DFT results

vacancy-ordered double perovskite Cs2WCl6 (Fm-3m, #225) | GGA-PBEsol | density of states within about 0.2 eV of the Fermi energy: 1.352 states/eV per atom
InGaPAs (Pm, #6), (0 1 0) surface, 18.3 Å film | HSE06@PBE | calculated minimum vertical band gap: 1.609 eV
CaMg2Sb2 (P-3m1, #164) | GGA-PBEsol | cell volume per atom: 27.8 Å3/atom [measured: volume 28.51 Å³/atom (diffraction)]
Sn3GeO8 (Pmmm), neutral Sn vacancy (site 1 of 3), 24-atom cell, from the pure elements | SevenNet-0 (machine-learned potential) | defect formation energy: 11.21 eV
Ge3Si5C5Sn3 (Pm, #6) | r²SCAN | lattice parameter along the a axis: 6.210 Å | b-axis length: 3.482 Å | lattice parameter c: 11.98 Å | cell angle beta (conventional cell): 99.93 degrees
Ti2PBr (P-6m2, #187), (11-20) surface, 8.4 Å film | vdW-DF2 | E_vac − E_F: 3.57 eV
CdZnO2 (R-3m), Cl substituting for O, 25% Cl | PBE+D4 | density of states within about 0.4 eV of the Fermi energy: 0.087 states/eV per atom
Pb2Si (Imm2, #44), (0 1 0) surface, 13.9 Å film | PET-OMAD-S (machine-learned potential) (remark: doubtful: the cells may differ in a second way, such as a distortion that only some of them made, so their differences needn't come from the stated change) | specific surface energy: -0.08 J/m²
Cd4S2TeSe (Pm) | GGA-PBE | ρ: 5.085 g/cm³ | average nearest-neighbor distance ⟨d_NN⟩: 2.621 Å | average distance d_avg from Se to the 4 nearest atoms: 2.674 Å | average distance d_avg from Te to the 4 nearest atoms: 2.810 Å
In3GaTe2Se2 (P3m1), Sb substituting for Se (next to 3 Ga), 1 in 8 | HSE06 (remark: doubtful: the step to a band edge, which was taken from another method's bands, may not hold here) | calculated HOMO-LUMO gap: 0.000 eV
Hf3Ru3BiAs2 (P3, #143), neutral vacancy on the As sublattice (next to 6 Hf and 3 Ru), 27-atom cell, from the pure elements | GGA-PBE (remark: doubtful: it includes the strain energy of another functional's geometry) | defect formation energy: 2.25 eV
Ag4In2SnSb (Pmm2, #25) | GGA-PBE | density of states within about 0.4 eV of the Fermi energy: 0.374 states/eV per atom
Ru3Pt (Imm2) | MACE-MPA-0 (machine-learned potential) | cell volume per atom: 14.2 Å3/atom
sphalerite ZnSe, (1 1 0) surface, 10.0 Å film | Stillinger-Weber (force field) | specific surface energy: 0.95 J/m² [measured: surface energy 0.6 J/m² ((110) face, fracture energy, fracture experiments)]
PbI2 (P42/mnm) | GGA-PBEsol | calculated minimum vertical band gap: 2.112 eV [measured: PbI2 (P-3m1): band gap 2.4 eV]
bcc Fe | WC | density of states within about 0.2 eV of the Fermi energy: 0.963 states/eV per atom | average Fermi velocity: 4.025 10⁵ m/s | spin polarization near the Fermi level: 46.94 % | largest local spin magnetic moment μ_spin: 2.183 μ_B [measured: ordered moment 2.18 μB (for Fe, net of 3d and 4s parts, neutron diffraction)]
CuGaI4 (I-4, #82), neutral vacancy on the Ga sublattice, 30-atom cell, from the pure elements | GGA-PBE (remark: doubtful: it includes the strain energy of another functional's geometry) | defect formation energy: 3.16 eV
fcc Ag, (1 1 1) surface, 7.2 Å film | LDA | specific surface energy: 1.38 J/m² [measured: Ag (Fm-3m): mean surface energy 1.1 J/m²]
HfWN2 (P-6m2, #187), P dopant on a N site, 1 in 18 | GGA-PBE | lattice parameter along the a axis: 3.087 Å | lattice parameter c: 5.506 Å | average distance from the impurity site to the 7 nearest atoms: 2.515 Å | relative change in volume per atom: 4.580 %
ordered Si0.5Ge0.5 (P-3m1, #164), under -1.2% of biaxial strain in the (0001) plane | GFN1-xTB (tight binding) | calculated HOMO-LUMO gap: 0.000 eV
cubic Laves phase CaIr2, neutral vacancy on the Ca sublattice, 24-atom cell | GGA-PBEsol | average outward movement of the atoms coordinating the defect site: -0.092 Å | largest displacement of a host atom: 0.100 Å
W3Ge2Si4 (C2/m, #12), (0 1 0) surface, 9.1 Å film | GGA-PBE | density of states within about 0.2 eV of the Fermi energy: 0.538 states/eV per atom
TaMoS2Se2 (P-6m2), neutral S vacancy, 24-atom cell | PBE+D3(BJ) | average outward movement of the atoms coordinating the defect site: 0.000 Å | largest displacement of a host atom: 0.082 Å
C49-TiSi2, (0 0 1) surface, 8.9 Å film | GGA-PBEsol | E_vac − E_F: 4.40 eV [measured: TiSi2 (Fddd): work function 4 eV (approximate mid-value of reported values)]